Calculated properties

r2SCAN meta-GGA run on Cr4ZnAgSe8 (F-43m, No. 216) (remark: metallic, and in good metals electrons carry most of the heat) finished: K/G = 3.45, speed of longitudinal sound waves = 4.28 km s⁻¹, shear wave velocity = 1.96 km s⁻¹, average elastic wave velocity v_m = 2.21 km s⁻¹, Debye temp. = 237 K, minimum phonon thermal conductivity = 0.59 W m-1 K-1
r2SCAN meta-GGA run on PtMgLa (P-62m, No. 189) (remark: metallic, and in good metals electrons carry most of the heat) finished: K/G = 3.01, speed of longitudinal sound waves = 3.60 km s⁻¹, shear wave velocity = 1.73 km s⁻¹, average elastic wave velocity v_m = 1.94 km s⁻¹, Debye temp. = 202 K, minimum phonon thermal conductivity = 0.48 W m-1 K-1
r2SCAN meta-GGA run on Sc6P2N (P2_1/c, No. 14) (remark: metallic, and in good metals electrons carry most of the heat) finished: K/G = 1.50, speed of longitudinal sound waves = 7.08 km s⁻¹, shear wave velocity = 4.21 km s⁻¹, average elastic wave velocity v_m = 4.66 km s⁻¹, Debye temp. = 528 K, minimum phonon thermal conductivity = 1.2 W m-1 K-1
r2SCAN meta-GGA run on PtPd8Ba3 (R-3m, No. 166) (remark: metallic, and in good metals electrons carry most of the heat) finished: K/G = 3.24, speed of longitudinal sound waves = 3.75 km s⁻¹, shear wave velocity = 1.75 km s⁻¹, average elastic wave velocity v_m = 1.97 km s⁻¹, Debye temp. = 215 K, minimum phonon thermal conductivity = 0.54 W m-1 K-1
r2SCAN+rVV10 run on Cr3MnSe8 (R-3m, No. 166) (remark: metallic, and in good metals electrons carry most of the heat) finished: K/G = 2.77, speed of longitudinal sound waves = 3.38 km s⁻¹, shear wave velocity = 1.67 km s⁻¹, average elastic wave velocity v_m = 1.87 km s⁻¹, Debye temp. = 202 K, minimum phonon thermal conductivity = 0.49 W m-1 K-1
r2SCAN meta-GGA run on BaHfAs2O8 (P-3, No. 147) finished: K/G = 1.23, speed of longitudinal sound waves = 3.74 km s⁻¹, shear wave velocity = 2.34 km s⁻¹, average elastic wave velocity v_m = 2.58 km s⁻¹, Debye temp. = 308 K, minimum phonon thermal conductivity = 0.75 W m-1 K-1
r2SCAN meta-GGA run on AuBe5-type Ni5Zr (F-43m, No. 216) (remark: metallic, and in good metals electrons carry most of the heat) finished: K/G = 2.02, speed of longitudinal sound waves = 6.13 km s⁻¹, shear wave velocity = 3.35 km s⁻¹, average elastic wave velocity v_m = 3.74 km s⁻¹, Debye temp. = 483 K, minimum phonon thermal conductivity = 1.3 W m-1 K-1; vs experiment: Debye temperature = 485 K (AuBe5 type)
r2SCAN meta-GGA run on Fe2CaSiP (I4mm, No. 107) (remark: metallic, and in good metals electrons carry most of the heat) finished: K/G = 1.51, speed of longitudinal sound waves = 6.74 km s⁻¹, shear wave velocity = 4.00 km s⁻¹, average elastic wave velocity v_m = 4.43 km s⁻¹, Debye temp. = 530 K, minimum phonon thermal conductivity = 1.3 W m-1 K-1
r2SCAN meta-GGA run on Pt5PdFe6 (Immm, No. 71) (remark: metallic, and in good metals electrons carry most of the heat) finished: K/G = 2.50, speed of longitudinal sound waves = 4.78 km s⁻¹, shear wave velocity = 2.44 km s⁻¹, average elastic wave velocity v_m = 2.74 km s⁻¹, Debye temp. = 339 K, minimum phonon thermal conductivity = 0.93 W m-1 K-1
r2SCAN meta-GGA run on Y5GaS5 (C2/m) (remark: metallic, and in good metals electrons carry most of the heat) finished: K/G = 1.50, speed of longitudinal sound waves = 5.52 km s⁻¹, shear wave velocity = 3.27 km s⁻¹, average elastic wave velocity v_m = 3.63 km s⁻¹, Debye temp. = 373 K, minimum phonon thermal conductivity = 0.80 W m-1 K-1
r2SCAN meta-GGA run on Fe3Pd4Cu (P4/mmm) (remark: metallic, and in good metals electrons carry most of the heat) finished: K/G = 2.72, speed of longitudinal sound waves = 5.13 km s⁻¹, shear wave velocity = 2.55 km s⁻¹, average elastic wave velocity v_m = 2.86 km s⁻¹, Debye temp. = 357 K, minimum phonon thermal conductivity = 1.0 W m-1 K-1
r2SCAN+rVV10 run on black phosphorus (P) finished: K/G = 1.55, speed of longitudinal sound waves = 4.98 km s⁻¹, shear wave velocity = 2.94 km s⁻¹, average elastic wave velocity v_m = 3.25 km s⁻¹, Debye temp. = 359 K, minimum phonon thermal conductivity = 0.83 W m-1 K-1; vs experiment: Debye temperature = 306 K (single crystal, calorimetric, relaxation calorimetry)
r2SCAN meta-GGA run on NiRh4Ga3 (Pmmm) (remark: metallic, and in good metals electrons carry most of the heat) finished: K/G = 2.46, speed of longitudinal sound waves = 5.59 km s⁻¹, shear wave velocity = 2.87 km s⁻¹, average elastic wave velocity v_m = 3.21 km s⁻¹, Debye temp. = 404 K, minimum phonon thermal conductivity = 1.1 W m-1 K-1
r2SCAN+rVV10 run on GaAuSe2 (P4_2/m, No. 84) finished: K/G = 1.98, speed of longitudinal sound waves = 2.08 km s⁻¹, shear wave velocity = 1.14 km s⁻¹, average elastic wave velocity v_m = 1.27 km s⁻¹, Debye temp. = 124 K, minimum phonon thermal conductivity = 0.26 W m-1 K-1
r2SCAN+rVV10 run on Sr8Sb4OF2 (I4/mmm) finished: K/G = 1.54, speed of longitudinal sound waves = 4.26 km s⁻¹, shear wave velocity = 2.51 km s⁻¹, average elastic wave velocity v_m = 2.78 km s⁻¹, Debye temp. = 271 K, minimum phonon thermal conductivity = 0.55 W m-1 K-1
r2SCAN meta-GGA run on ordered Mg0.75Zn0.25O (Pmmm, No. 47) finished: K/G = 1.49, speed of longitudinal sound waves = 8.56 km s⁻¹, shear wave velocity = 5.09 km s⁻¹, average elastic wave velocity v_m = 5.64 km s⁻¹, Debye temp. = 796 K, minimum phonon thermal conductivity = 2.3 W m-1 K-1
r2SCAN meta-GGA run on MgY4S7 (Cm, No. 8) finished: K/G = 2.00, speed of longitudinal sound waves = 5.83 km s⁻¹, shear wave velocity = 3.19 km s⁻¹, average elastic wave velocity v_m = 3.56 km s⁻¹, Debye temp. = 378 K, minimum phonon thermal conductivity = 0.86 W m-1 K-1
r2SCAN meta-GGA run on Rb2PtI6O18 (R-3, No. 148) finished: K/G = 1.33, speed of longitudinal sound waves = 3.23 km s⁻¹, shear wave velocity = 1.98 km s⁻¹, average elastic wave velocity v_m = 2.18 km s⁻¹, Debye temp. = 258 K, minimum phonon thermal conductivity = 0.63 W m-1 K-1
r2SCAN+U run on pyrochlore Mn2Lu2O7 finished: K/G = 1.71, speed of longitudinal sound waves = 6.91 km s⁻¹, shear wave velocity = 3.96 km s⁻¹, average elastic wave velocity v_m = 4.40 km s⁻¹, Debye temp. = 594 K, minimum phonon thermal conductivity = 1.7 W m-1 K-1
r2SCAN meta-GGA run on AgPO4 (C2/c) finished: K/G = 1.55, speed of longitudinal sound waves = 3.85 km s⁻¹, shear wave velocity = 2.27 km s⁻¹, average elastic wave velocity v_m = 2.51 km s⁻¹, Debye temp. = 312 K, minimum phonon thermal conductivity = 0.81 W m-1 K-1
r2SCAN meta-GGA run on Sn7GeO16 (Immm) finished: K/G = 2.08, speed of longitudinal sound waves = 7.10 km s⁻¹, shear wave velocity = 3.84 km s⁻¹, average elastic wave velocity v_m = 4.29 km s⁻¹, Debye temp. = 562 K, minimum phonon thermal conductivity = 1.6 W m-1 K-1
r2SCAN+rVV10 run on ordered Ba0.5Sr0.5As (P-62m, No. 189) finished: K/G = 2.02, speed of longitudinal sound waves = 3.79 km s⁻¹, shear wave velocity = 2.07 km s⁻¹, average elastic wave velocity v_m = 2.31 km s⁻¹, Debye temp. = 214 K, minimum phonon thermal conductivity = 0.43 W m-1 K-1
r2SCAN meta-GGA run on Y2CoNi3Si4 (P-4m2) (remark: metallic, and in good metals electrons carry most of the heat) finished: K/G = 1.79, speed of longitudinal sound waves = 6.57 km s⁻¹, shear wave velocity = 3.72 km s⁻¹, average elastic wave velocity v_m = 4.13 km s⁻¹, Debye temp. = 503 K, minimum phonon thermal conductivity = 1.3 W m-1 K-1
r2SCAN meta-GGA run on Na2S5 (Pnma) finished: K/G = 1.84, speed of longitudinal sound waves = 4.02 km s⁻¹, shear wave velocity = 2.25 km s⁻¹, average elastic wave velocity v_m = 2.51 km s⁻¹, Debye temp. = 262 K, minimum phonon thermal conductivity = 0.58 W m-1 K-1